Calculated properties

| Compound | Space group | Case | Method | Volume [A^3/atom] | experimental value |
|---|---|---|---|---|---|
| TiWSiGe3 | Cm | - | DFT (r2SCAN) | 15.0 | - |
| Pt3SrP | P4mm | - | hybrid DFT (HSE06) | 18.3 | - |
| Zr6ZnMgO2 | Fm-3m | - | vdW-DF-cx | 17.5 | - |
| Bi3S3O2 | I4/mmm | -1.5% [100] uniaxial strain | HSE06+D3(BJ) | 19.7 | unstrained Bi3S3O2 (I4/mmm): volume 20.31 Å³/atom (diffraction) |
| lime (CaO) | - | +2% equibiaxial strain in (110) | PET-OMat-S+D3(BJ) (machine-learned potential) | 14.2 | unstrained CaO (Fm-3m): volume 13.97 Å³/atom (293 K, diffraction) |
| Al4GaBN6 | Cm | - | rMS-RPBEl | 10.0 | - |
| Al2CuLiO4 | R-3m | superlattice period 2 + 2 | MACE-MPA-0 (machine-learned potential) | 10.2 | - |
| YHfGe | P4/nmm | - | vdW-DF3-opt2 | 22.3 | - |
| AgGeP | R3m | - | hybrid DFT (HSE06) | 22.4 | - |
| Hf4PtPd | P4/mmm | - | PET-OMAD-S (machine-learned potential) | 18.9 | - |
| Ag2In2Se3Te | C2 | - | PBEsol+D3 | 28.3 | - |
| RhTeS2 | C2/m | - | r2SCAN+SOC | 21.2 | - |
| L12 InAg3 | - | - | DFT (LDA) | 17.0 | volume 17.79 Å³/atom (diffraction) |
| CdYCsCl6 | P312 | - | hybrid DFT (HSE06) | 35.8 | - |
| Zn2LaP2 | I4/mmm | - | DFT (LDA) | 17.6 | - |
| Ag2LaSrSi2 | P-3m1 | - | hybrid DFT (HSE06) | 24.5 | - |
| Mo2BaK2O8 | R-3m | +1% [1-100] uniaxial strain | DFT-PBEsol | 17.0 | - |
| Mo6As5P | P-62m | - | PET-OMat-S (machine-learned potential) | 16.0 | - |
| Te4Sb3AsSe2 | Cm | - | r2SCAN+D4+SOC | 30.2 | - |
| Al3GaN4 | P-4m2 | - | DFT (r2SCAN) | 10.7 | - |
| SbTe5 | P2/m | - | HSEsol | 31.4 | - |
| Ir2Ni | P-3m1 | -1% uniaxial strain along [11-20] | DFT-PBEsol | 12.9 | - |
| MoHf2C3 | C2/m | - | HISS | 11.5 | - |
| SiTe2 | Ibam | 6 GPa | SCAN+rVV10 | 26.4 | - |
| RuV5 | Cmmm | -0.75% equibiaxial strain in (100) | PET-OMAD-S (machine-learned potential) | 12.8 | - |
| CsPdBr3 | C2/m | +3% biaxial strain in the (100) plane | PET-OMat-S (machine-learned potential) | 41.6 | - |
| Ga5PtZr3 | P-62m | - | DFT-PBEsol | 17.0 | - |
| Sc2CdGa3 | P3m1 | - | DFT-PBEsol | 18.2 | - |
| WSrS4 | I4_1/a | - | PET-OMat-S (machine-learned potential) | 26.8 | - |
| Zr2S2SeTe | P3m1 | +1% equibiaxial strain in (0001) | DFT (LDA) | 23.7 | - |
| Sn2Si3Ge3 | Pm | - | DFT-PBEsol | 24.3 | - |
| Nb2YB6 | P6/mmm | - | DFT (r2SCAN) | 10.0 | - |